DFT results

crystal  symmetry  method  remark  result  experiment
Sc₂NiAg  P4/mmm, tetragonal  HSE12s  -  volume 18.0 Å³ per atom  -
RbCdIrH6  F-43m  revTPSS  -  calculated band gap 2.94 eV  -
Lu₂AlSi₂  Immm, orthorhombic  HSEsol  -  volume 18.7 Å³ per atom  volume = 19.07 Å³/atom (diffraction)
CsAuZnTe₂  Cmme, orthorhombic  r2SCAN  without LO-TO splitting  highest zone-center phonon frequency 190 cm⁻¹  -